DFT-PBEsol run on Br1 Cu4 I3 [#215] finished: bulk modulus B = 50 GPa
PET-MAD-S 1.6 (machine-learned potential) run on AlB2-type tantalum diboride [#191] finished: bulk modulus B = 250 GPa; vs experiment: bulk modulus = 336.3 GPa (AlB2-type hexagonal, powder, equation of state from high-pressure X-ray diffraction)
DFT-PBEsol run on cesium calcium hydride [#221] finished: bulk modulus B = 25 GPa
PET-OMAD-S (machine-learned potential) run on Mg2HgSeTe2 [I-4m2] finished: bulk modulus B = 39 GPa
DFT-PBEsol run on matlockite-type BaFCl [P4/nmm], at 1.5 GPa finished: bulk modulus B = 55 GPa; vs experiment: BaFCl (P4/nmm): bulk modulus = 45 GPa (powder, high-pressure X-ray diffraction)
DFT-PBEsol run on Ta3Al5 [P4/mmm] finished: bulk modulus B = 149 GPa
PET-OMAD-S (machine-learned potential) run on L10 CuPd [#123] finished: bulk modulus B = 168 GPa
DFT-PBEsol run on GaBAsSb [R3m], +1.6% biaxial strain in the (0001) plane finished: bulk modulus B = 74 GPa
PET-OMAD-S (machine-learned potential) run on Cd2 S1 Se1 [#156] finished: bulk modulus B = 55 GPa
DFT-PBEsol run on Li1 S2 Sc1 [#166], +1.5% uniaxial strain along [1-100] finished: bulk modulus B = 58 GPa
PET-OMAD-S (machine-learned potential) run on Al2 Co1 Os1 [#123] finished: bulk modulus B = 209 GPa
rev-vdW-DF2 run on Al1 B1 N2 [#6] finished: bulk modulus B = 137 GPa
PET-OMAD-S (machine-learned potential) run on LiZn3 [P63/mmc] finished: bulk modulus B = 66 GPa
DFT-PBEsol run on Mo [Im-3m] finished: bulk modulus B = 280 GPa; vs experiment: bulk modulus = 272.5 GPa (300 K)
DFT-PBEsol run on Al1 Cu1 Ni1 [#44] finished: bulk modulus B = 165 GPa
DFT-PBEsol run on gamma-copper(I) bromide, at 1 GPa finished: bulk modulus B = 60 GPa; vs experiment: CuBr (F-43m): bulk modulus = 36.6 GPa (powder, high-pressure neutron diffraction)
PET-OMAD-S (machine-learned potential) run on rock-salt HfC [Fm-3m] finished: bulk modulus B = 227 GPa; vs experiment: bulk modulus = 242 GPa (B1 NaCl, 298 K)
DFT-PBEsol run on Cs1 H2 K1 [#123] finished: bulk modulus B = 12 GPa
PET-OMAD-S (machine-learned potential) run on NbRu2Al [P4/mmm] finished: bulk modulus B = 222 GPa
DFT-PBEsol run on Hf1 N4 Ti2 Zr1 [#99] finished: bulk modulus B = 272 GPa
DFT-PBEsol run on TiMoN2 [P-6m2] finished: bulk modulus B = 330 GPa
PET-OMAD-S (machine-learned potential) run on AlB2-type ZrB2 [P6/mmm], at 5 GPa finished: bulk modulus B = 234 GPa; vs experiment: ZrB2 (P6/mmm) at ambient pressure: bulk modulus = 218 GPa
DFT-PBEsol run on rock-salt RbCl [Fm-3m] finished: bulk modulus B = 17 GPa; vs experiment: bulk modulus = 16.2 GPa (single crystal, 298 K, from single-crystal elastic constants)
DFT-PBEsol run on Mg2AgPdSb2 [P-4m2] finished: bulk modulus B = 77 GPa